First-principles data

formula  symmetry  system  theory  volume [Å³/atom]  experimental value
tetragonal FePt₂Ni₉  P4/mmm  +1% biaxial strain in the (110) plane  CHGNet 0.3.0 (machine-learned potential)  11.8  -
tetragonal BaSrZr₂O₆  P4/mmm  -  DFT (PBEsol)  14.4  -
cubic Au₃Sn  Fm3̄m  -  PET-OMat-S (machine-learned potential)  19.8  -
trigonal Au₄Cu₂Pd₃Sn₃  P3m1  -  DFT (PBE)  20.2  -
fluorite ZrO₂  -  -  DFT (PBEsol)  10.8  volume 11.34 Å³/atom (diffraction)
tetragonal PbTiO₃  P4mm  -  DFT-LDA  12.0  volume 12.67 Å³/atom (158 K, diffraction)
rhombohedral AlBAs₂  R3m  -  PW91  18.7  -
orthorhombic SnSi₂O₆  C222  -  DFT (PBE)  16.5  -
monoclinic TaNb₄N₅  C2/m  at 5 GPa  MACE-MPA-0 (machine-learned potential)  11.0  -
Ba2RuNbO6  P4/mmm  -  SevenNet-l3i5 (machine-learned potential)  13.9  -
B2 YAu  Pm3̄m  -  rSCAN  23.1  volume 22.54 Å³/atom (diffraction)
PbCd5S2Se4  Cm  +1.5% uniaxial strain along [010]  MACE-MPA-0 (machine-learned potential)  30.5  -
EuGe2-type CaSi₂  -  -  DFT-LDA  20.3  volume 22.25 Å³/atom (diffraction)
rhombohedral CdHgAsI  R3m  -  DFT (PBEsol)  33.5  -
cubic Cs₂LiInBr₆  Fm3̄m  -  SevenNet-0 (machine-learned potential)  34.1  -
TiMoCN  P3m1  -  DFT (PBEsol)  10.0  -
trigonal MgZnO₂  P3m1  +1% biaxial strain in the (0001) plane  MACE-MPA-0 (machine-learned potential)  12.4  -
rock-salt SiC  Fm3̄m  +2.4% uniaxial strain along [111]  DFT (PBE)  8.5  unstrained SiC (R3m): volume 10.36 Å³/atom (diffraction)
rhombohedral Ga₂S₃  R3̄c  -  PET-OMat-S (machine-learned potential)  18.8  Ga2S3 (Cc): volume 21.34 Å³/atom (294 K, diffraction)
CoNiAu2Sn4  C2/m  -4.5% biaxial strain in the (001) plane  SevenNet-l3i5 (machine-learned potential)  19.6  -
tetragonal Sr₂TiSnO₆  P4/mmm  at 2.5 GPa  DFT (PBEsol)  12.4  -
tetragonal LiSrGaP₂  I4̄m2  -  DFT (PBEsol)  19.2  -
trigonal NbTa₂  P3̄m1  -  DFT (PBEsol)  17.6  -
tetragonal BaPbZr₂O₆  P4/mmm  -  MACE-MPA-0 (machine-learned potential)  15.2  -